[DFT (LDA)] rhombohedral Si7C4Ge3 (R3m, no. 160), P = 6 GPa: near-Fermi-level density of states (DOS, window half-width ≈ 0.4 eV) = 0.232 states/eV per atom
[DFT-PBEsol] Ba3TaTi2O9 (Cmmm) (remark: without LO-TO splitting): highest optical phonon frequency at Γ = 680 cm^-1
[rev-vdW-DF2] monoclinic MnPTe3 (C2, no. 5): formation energy = 0.00 eV atom⁻¹
[PET-OMat-S+D3(BJ) (machine-learned potential)] TiSn2SSe5 (P3m1): min. optical phonon freq. at Γ (imag. as negative) = 21.08 cm^-1
[PBE+U] orthorhombic Ba2ScMn3O7 (Pmmm, no. 47): magnetic moment per atom = 1.03 Bohr magnetons per atom
[r²SCAN+rVV10] cubic PbGe (F-43m, no. 216), +1.6% [111] uniaxial strain: near-Fermi-level density of states (DOS, window half-width ≈ 0.2 eV) = 0.144 states/eV per atom, strain energy = 1.839 meV per atom, axial stress under uniaxial loading (tensile positive) = 1.172 GPa
[GW (G₀W₀@PBE)] cubic perovskite RbGeI3: calculated minimum direct band gap = 0.753 eV
[PBE+D3(BJ)] trigonal W4SSe7 (P3m1, no. 156): formation energy = -0.59 eV atom⁻¹
[DFT-PBEsol] tetragonal FeCo2Pd (P4mm, no. 99): near-Fermi-level density of states (DOS, window half-width ≈ 0.2 eV) = 0.866 states/eV per atom, avg. Fermi velocity vF = 3.344 10⁵ m/s, spin polarization ratio near the Fermi energy = -61.68 %, maximum local spin moment = 2.826 Bohr magnetons
[GFN1-xTB (tight binding)] tetragonal SnSi9 (I-4, no. 82): calculated minimum direct band gap = 0.811 eV
[DFT-PBEsol] tetragonal Co2GaSn (P4/mmm, no. 123), P = 3 GPa: avg. Fermi velocity vF = 4.390 10⁵ m/s, maximum local spin moment = 0.709 Bohr magnetons
[DFT-PBEsol] orthorhombic FeB (Pnma, no. 62), under biaxial strain of -1% in the (001) plane: distance from boron to the furthest atom in its first coordination sphere = 1.785 angstrom, lattice strain Δd/d0 of the (001) planes = 0.847 %
[r²SCAN+rVV10] HfSeTe (P3m1), at 2 GPa: mean atomic volume = 26.5 Å³/atom
[HSE06@PBE] Ga6P5As (P3m1): calculated minimum direct band gap = 1.669 eV
[DFT (LDA)] cubic Li2NiIn (F-43m, no. 216): near-Fermi-level density of states (DOS, window half-width ≈ 0.2 eV) = 0.446 states/eV per atom, avg. Fermi velocity vF = 6.990 10⁵ m/s
[MACE-MPA-0 (machine-learned potential)] orthorhombic TiVO4 (Cmmm, no. 65), under biaxial strain of +3% in the (001) plane: strain energy = 13.36 meV per atom, average in-plane normal stress (+ tensile, − compressive) = 6.759 GPa
[HSE03] trigonal Sn6SSe3Te2 (P3m1, no. 156) (remark: doubtful: the step to a band edge, which was taken from another method's bands, may not hold here): calculated E_gap = 0.00 eV
[DFT-PBEsol] half-Heusler TiNiSi, +1.6% [111] uniaxial strain: mean atomic volume = 14.1 Å³/atom [experimental value: unstrained TiNiSi (Pnma): volume = 13.19 Å³/atom (diffraction)]
[DFT-PBEsol] orthorhombic SrYCoO4 (Cmmm, no. 65), Amm2 chemical order, 67% hetero-pairs: density ρ = 6.089 g cm⁻³, mean nearest-neighbour (NN) spacing = 2.016 angstrom, unit cell dimension a = 5.270 angstrom, lattice constant b = 11.79 angstrom, lattice constant c = 5.258 angstrom
[DFT-PBE] monoclinic Ag2PbGeS4 (C2/m, no. 12): average distance from the Ag site to its 6 nearest neighbors = 2.722 angstrom
[optB88-vdW] tetragonal ZnSnS2 (P4mm, no. 99): formation energy = -0.43 eV atom⁻¹
[r²SCAN+rVV10] hexagonal AlN (P63/mmc, no. 194), P = 1.5 GPa: CBM effective mass = 0.29 m_0
[LAK] orthorhombic Bi2Al4O9 (Pbam, no. 55), under biaxial strain of -0.75% in the (001) plane: hole conductivity effective mass (directional harmonic mean) = 1.813 m_0
[r²SCAN+D3(BJ)] monoclinic ZrS3 (P21/m, no. 11), +2% (001) biaxial strain, out-of-plane dimension fixed (remark: without LO-TO splitting): highest optical phonon frequency at Γ = 542 cm^-1 [experimental value: unstrained ZrS3 (P21/m): highest zone-centre phonon = 529 cm⁻¹ (298 K, Ag mode, Raman)]